Simulation summary

According to HSE06 hybrid DFT, a sheet of PdPtTe4O10 [P-1, triclinic] (1 layer) has a computed smallest direct gap of 1.583 eV.
At the BLYP level, the (001) surface of rock-salt YN [Fm-3m] (9.7 Å film) shows a computed smallest direct gap of 0.348 eV. Measurements on bulk YN (Fm-3m) find a smallest direct gap of 1.45 eV (powder, optical absorption edge).